Computed values

Task: estimate the DFT-r2SCAN result for Cu replacing Pt (Cu_Pt) in C15 Laves phase BaPt2 (site fraction 1/16).
Answer: lattice parameter a 7.982 Å, mean distance between the dopant and its 6 nearest neighbours 2.760 Å and ΔV/V (per-atom volumes) -0.286 %

Q: What does DFT-r2SCAN give for Fe replacing Co (Fe_Co) in hexagonal FrCoF3 (space group #194) (site fraction 1/6)?
A: The lattice parameter a is 6.429 Å, the lattice parameter c is 5.174 Å, the mean distance between the dopant and its 6 nearest neighbours is 2.001 Å and the ΔV/V (per-atom volumes) is -1.415 %.

Task: estimate the DFT-r2SCAN result for Sb replacing P (Sb_P) (site 3 of 4) in monoclinic Au3SnP7 (space group #11) (site fraction 1/28).
Answer: lattice parameter a 6.354 Å, unit-cell edge length b 11.14 Å, lattice parameter c 6.490 Å, mean distance between the dopant and its 4 nearest neighbours 2.601 Å and ΔV/V (per-atom volumes) 1.717 %

Task: estimate the DFT-r2SCAN result for monoclinic Hf6FeNi (space group #12).
Answer: lattice parameter a 6.354 Å, unit-cell edge length b 6.354 Å and lattice parameter c 8.080 Å

Q: What does DFT-r2SCAN give for Te replacing Se (Te_Se) (3-fold site) in tetragonal Co4InSe8 (space group #119) (site fraction 1/16)?
A: The lattice parameter a is 7.260 Å, the lattice parameter c is 10.27 Å, the mean distance between the dopant and its 3 nearest neighbours is 2.516 Å and the ΔV/V (per-atom volumes) is 0.963 %.

Q: What does DFT-r2SCAN give for Pt substituting for V in Zn3V2O8 (space group Cmce) (1 in 4)?
A: The lattice parameter a is 6.076 Å, the unit-cell edge length b is 11.62 Å, the lattice parameter c is 8.314 Å, the mean distance between the dopant and its 4 nearest neighbours is 1.947 Å and the ΔV/V (per-atom volumes) is 1.915 %.

Q: What does DFT-PBEsol give for monoclinic Ge7S3Se4 (space group #8)?
A: The lattice parameter a is 6.664 Å, the unit-cell edge length b is 3.853 Å and the lattice parameter c is 22.79 Å.

Task: estimate the DFT-r2SCAN result for Be replacing Al (Be_Al) (site 4 of 6) in monoclinic Al3As2Sb (space group #6) (site fraction 1/12).
Answer: lattice parameter a 7.189 Å, unit-cell edge length b 4.020 Å, lattice parameter c 10.12 Å, mean distance between the dopant and its 4 nearest neighbours 2.352 Å and ΔV/V (per-atom volumes) -2.315 %

Task: estimate the DFT-HSE06 result for CaMg2AsSb (space group P3m1).
Answer: lattice parameter a 4.509 Å, lattice parameter c 7.346 Å, density ρ 3.663 g/cm3, ⟨d_NN⟩ 2.812 Å and minimum nearest-neighbour distance 2.706 Å

Task: estimate the DFT-HSE06 result for GaAl2As3 (space group Cmc21).
Answer: lattice parameter a 12.03 Å, unit-cell edge length b 6.942 Å, lattice parameter c 6.594 Å, density ρ 4.203 g/cm3, ⟨d_NN⟩ 2.457 Å and minimum nearest-neighbour distance 2.457 Å

Q: What does DFT-r2SCAN give for Zr substituting for Ti in TiNb3C2As2 (space group P3m1) (1 in 4)?
A: The lattice parameter a is 3.322 Å, the lattice parameter c is 11.94 Å, the mean distance between the dopant and its 3 nearest neighbours is 2.288 Å and the ΔV/V (per-atom volumes) is 1.423 %.

Task: estimate the DFT-r2SCAN result for Ca3SiO (space group Imma).
Answer: lattice parameter a 6.636 Å, unit-cell edge length b 9.387 Å and lattice parameter c 6.660 Å
Experiment gives Ca3SiO (Imma) a = 6.67, b = 9.43, c = 6.67 Å (powder X-ray diffraction, on the paper's own axes).

Task: estimate the DFT-r2SCAN result for Bi replacing Sn (Bi_Sn) in monoclinic AuSn2 (space group #15) (site fraction 1/16).
Answer: lattice parameter a 8.165 Å, unit-cell edge length b 8.086 Å, lattice parameter c 5.427 Å, mean distance between the dopant and its 8 nearest neighbours 3.201 Å and ΔV/V (per-atom volumes) 1.414 %

Task: estimate the r²SCAN+D3(BJ) result for orthorhombic ZrTa2MoS8 (space group #25).
Answer: lattice parameter a 3.336 Å, unit-cell edge length b 12.28 Å, lattice parameter c 5.820 Å, density ρ 5.610 g/cm3, ⟨d_NN⟩ 2.456 Å and average nearest-neighbor distance around Ta (CN = 6) 2.466 Å

Task: estimate the DFT-r2SCAN result for tetragonal La4Ni3O8 (space group #139).
Answer: lattice parameter a 3.930 Å and lattice parameter c 26.32 Å
In experiments on it, a = 3.963, c = 26.037 Å (15 K, neutron powder diffraction).

Q: What does DFT-r2SCAN give for Nb substituting for Sn in alpha-Sn (space group Fd-3m) (1 in 32)?
A: The lattice parameter a is 6.559 Å, the mean distance between the dopant and its 4 nearest neighbours is 2.760 Å and the ΔV/V (per-atom volumes) is -0.370 %.

Q: What does DFT-r2SCAN give for Mg2TiGa (space group P4/mmm)?
A: The lattice parameter a is 4.054 Å and the lattice parameter c is 4.328 Å.

Task: estimate the DFT-r2SCAN result for Ag replacing Al (Ag_Al) (6-fold site) in theta-Al2O3 (space group #12) (site fraction 1/12).
Answer: lattice parameter a 11.93 Å, unit-cell edge length b 2.954 Å, lattice parameter c 5.666 Å, mean distance between the dopant and its 6 nearest neighbours 2.138 Å and ΔV/V (per-atom volumes) 3.632 %

Task: estimate the DFT-r2SCAN result for Ga replacing Pb (Ga_Pb) (site 1 of 6) in orthorhombic Pb6SSe3Te2 (space group #25) (site fraction 1/24).
Answer: lattice parameter a 4.406 Å, unit-cell edge length b 6.246 Å, lattice parameter c 13.37 Å, mean distance between the dopant and its 6 nearest neighbours 3.044 Å and ΔV/V (per-atom volumes) -0.774 %

Task: estimate the DFT-r2SCAN result for Pb substituting for Ga in InGa2Al3P6 (space group P-4m2) (1 in 4).
Answer: lattice parameter a 3.957 Å, lattice parameter c 16.85 Å, mean distance between the dopant and its 4 nearest neighbours 2.684 Å and ΔV/V (per-atom volumes) 3.432 %

Q: What does r²SCAN+rVV10 give for As substituting for Sn (site 2 of 2) in Sn3Te4 (space group R-3m) (1 in 12)?
A: The lattice parameter a is 4.307 Å, the lattice parameter c is 41.28 Å, the mean distance between the dopant and its 6 nearest neighbours is 2.988 Å and the ΔV/V (per-atom volumes) is -0.792 %.

Q: What does DFT-r2SCAN give for orthorhombic ScTe (space group #63)?
A: The lattice parameter a is 4.140 Å, the unit-cell edge length b is 7.168 Å, the lattice parameter c is 13.75 Å, the density ρ is 5.618 g/cm3, the ⟨d_NN⟩ is 2.921 Å and the average nearest-neighbor distance around Te (CN = 6) is 2.944 Å.
Experimentally, ScTe (hexagonal, P63/mmc) has a density of 5.65 g/cm³ (298 K).

Q: What does DFT-PBEsol give for Ag2Te2S (space group C2/m)?
A: The lattice parameter a is 17.31 Å, the unit-cell edge length b is 4.237 Å, the lattice parameter c is 7.110 Å, the density ρ is 6.405 g/cm3, the ⟨d_NN⟩ is 2.539 Å and the β (conventional cell) is 90.31 degrees.

Q: What does DFT-r2SCAN give for cubic Zr3Sn (space group #221)?
A: The lattice parameter a is 4.468 Å.

Q: What does DFT-r2SCAN give for As replacing Sb (As_Sb) in orthorhombic Ga2Al2P3Sb (space group #38) (site fraction 1/4)?
A: The lattice parameter a is 3.962 Å, the unit-cell edge length b is 7.942 Å, the lattice parameter c is 11.20 Å, the mean distance between the dopant and its 4 nearest neighbours is 2.417 Å and the ΔV/V (per-atom volumes) is -1.723 %.

Q: What does DFT-r2SCAN give for Sr5Ag3 (space group Fmmm)?
A: The lattice parameter a is 11.91 Å, the unit-cell edge length b is 11.96 Å and the lattice parameter c is 16.08 Å.

Task: estimate the DFT-r2SCAN result for Sn replacing P (Sn_P) (site 3 of 3) in rhombohedral ordered GaP0.875As0.125 (space group #146) (site fraction 1/14).
Answer: lattice parameter a 9.613 Å, lattice parameter c 11.62 Å, mean distance between the dopant and its 4 nearest neighbours 2.619 Å and ΔV/V (per-atom volumes) 1.961 %

Task: estimate the DFT-r2SCAN result for tetragonal Ni12AlSi3 (space group #123).
Answer: lattice parameter a 3.478 Å and lattice parameter c 13.92 Å

Q: What does DFT-r2SCAN give for Fe replacing Co (Fe_Co) in tetragonal BaCo2P4 (space group #139) (site fraction 1/8)?
A: The lattice parameter a is 6.603 Å, the lattice parameter c is 5.505 Å, the mean distance between the dopant and its 4 nearest neighbours is 2.155 Å and the ΔV/V (per-atom volumes) is 0.079 %.

Task: estimate the DFT-PBEsol result for Ba substituting for K in KTlCl2 (space group R3m) (1 in 7).
Answer: lattice parameter a 4.372 Å, lattice parameter c 23.04 Å, mean distance between the dopant and its 6 nearest neighbours 3.044 Å and ΔV/V (per-atom volumes) 2.461 %

Q: What does DFT-r2SCAN give for monoclinic RbSc5Te8 (space group #12)?
A: The lattice parameter a is 21.53 Å, the unit-cell edge length b is 4.186 Å, the lattice parameter c is 10.35 Å, the density ρ is 4.899 g/cm3, the ⟨d_NN⟩ is 2.964 Å and the β (conventional cell) is 104.5 degrees.
In the lab, it shows a = 21.306, b = 4.139, c = 10.22 Å (on the paper's own axes).

Task: estimate the r²SCAN+D3(BJ) result for monoclinic Hf3SSe3Te2 (space group #8).
Answer: lattice parameter a 14.27 Å, unit-cell edge length b 3.805 Å, lattice parameter c 9.316 Å, density ρ 7.310 g/cm3, ⟨d_NN⟩ 2.660 Å and β (conventional cell) 107.8 degrees